Task: estimate the LDA (VWN) result for SmAg2In [No. 139].
Answer: total magnetic moment per atom 0.0 μB per atom

Q: What does HSE06 give for Ba2IrZnO6 [No. 225] (under 12 GPa pressure) (remark: not the ground state)?
A: The total magnetic moment per atom is 0.3 μB per atom.

Q: What does optB86b-vdW give for Mn3SnGe2 [P6/mmm]?
A: The total magnetic moment per atom is 0.9 μB per atom.

Q: What does vdW-DF-cx give for Sr2LuFeO6 [No. 225] (remark: not the ground state)?
A: The total magnetic moment per atom is 0.3 μB per atom.

Q: What does SOGGA give for RuCo2Ga [Fm-3m]?
A: The total magnetic moment per atom is 1.0 μB per atom.

Task: estimate the r2SCAN result for Eu2O2Se [No. 164].
Answer: total magnetic moment per atom 2.4 μB per atom

Q: What does r2SCAN give for VRh2Sn [I4/mmm]?
A: The total magnetic moment per atom is 0.5 μB per atom.

Task: estimate the r²SCAN+rVV10 result for Cd2Mn3SSe4 [No. 160] (in the Cd2Zn3SSe4 lattice).
Answer: total magnetic moment per atom 1.5 μB per atom

Task: estimate the LDA result for CrIr2 [No. 12].
Answer: total magnetic moment per atom 0.0 μB per atom

Task: estimate the LDA result for Ag3CeBi2 [No. 164].
Answer: total magnetic moment per atom 0.2 μB per atom

Q: What does PBEsol+U give for Zr3MnO [No. 221]?
A: The total magnetic moment per atom is 0.7 μB per atom.

Task: estimate the r2SCAN result for TiFeCoSi [F-43m] (+0.75% biaxial strain in the (001) plane).
Answer: total magnetic moment per atom 0.2 μB per atom
In the lab, unstrained TiFeCoSi (F-43m) shows a saturation moment per atom of 0.3108 μB (magnetometry).